Compound & Symmetry & Method & Result & measured \\
\hline
SrZnAl3 & I-4m2 & r2SCAN & interband ε2 at 3 eV 22; interband ε2 at 5 eV 4.3 & - \\
Fr2In3 & I4/mmm & r2SCAN & shortest In–In bond length 2.88 Å; shortest Fr–Fr bond length 3.88 Å; minimum Fr–In interatomic distance 4.02 Å & - \\
Ag7Ga2MgSn2 & Cmmm & r2SCAN & Fermi-level DOS projected onto Ag 4d orbitals (per eV per Ag atom) 0.049; Fermi-level DOS projected onto Ga 4s orbitals (per eV per Ga atom) 0.13; Fermi-level DOS projected onto Ga 4p orbitals (per eV per Ga atom) 0.38; Fermi-level DOS projected onto Sn 5s orbitals (per eV per Sn atom) 0.081; Fermi-level DOS projected onto Sn 5p orbitals (per eV per Sn atom) 0.50 & - \\
Fe6NiPd5 & Immm & r2SCAN & mean Bader basin volume V_Bader of Fe 11.1 Å^3; mean Bader basin volume V_Bader of Ni 12.2 Å^3; mean Bader basin volume V_Bader of Pd 16.1 Å^3 & - \\
BiCaInSn & Pmmm & r²SCAN+rVV10 & optical reflectivity R at 450 nm 72 %; optical reflectivity R at 550 nm 75 %; optical reflectivity R at 633 nm 75 %; optical reflectivity R at 650 nm 75 % & - \\
YRhAu2 & I4/mmm & r2SCAN & volume-normalised absorption cross-section of a small spherical particle in water over 400–700 nm 14 μm²/μm³; volume-normalised absorption cross-section of a small spherical particle in water over 700–1350 nm 4.8 μm²/μm³ & - \\
Zr3(AsO4)4(O2)2 & P-1 & r2SCAN & occupation n_4d per Zr atom 1.7; DOS-weighted average of E − E_VBM over occupied Zr 4d states -3.13 eV; occupation n_4s per As atom 0.5; DOS-weighted average of E − E_VBM over occupied As 4s states -8.10 eV; occupation n_4p per As atom 1.1; DOS-weighted average of E − E_VBM over occupied As 4p states -4.42 eV & - \\
C16H12N2O & P-1 & r²SCAN+rVV10 & volume per atom 9.5 Å³/atom & - \\
BiO11Pt4Sr4 & P-1 & r2SCAN & hole mass along an axis tilted 4° from [011] 2.2 m_0; hole mass along an axis tilted 3° from [01−1] 5.8 m_0; hole effective mass at 4° from the a* axis 11 m_0 & - \\
C12H10CdCl2N6S2 & P2/c & r²SCAN+rVV10 & density-of-states mass of conduction electrons 3.1 m_0; effective DOS Nc (T = 300 K) 1.4e+20 cm⁻³; spacing of the two lowest CBs 0.03 eV; mh 6.7 m_0; mh* (DOS) 8.1 m_0; Nv at room temperature 5.8e+20 cm⁻³ & - \\
C15H10AgN5O4 & P21 & r²SCAN+rVV10 & C11 20.0 GPa; C12 14.0 GPa; C13 11.0 GPa; C22 28.2 GPa; C23 18.1 GPa; C33 29.0 GPa & - \\
zirconium titanate (ZrTiO4) & C2/m & HSE06 & calculated band gap 4.74 eV & ZrTiO4 (alloy, Pbcn): band gap = 3.65 eV (diffuse reflectance at room temperature) \\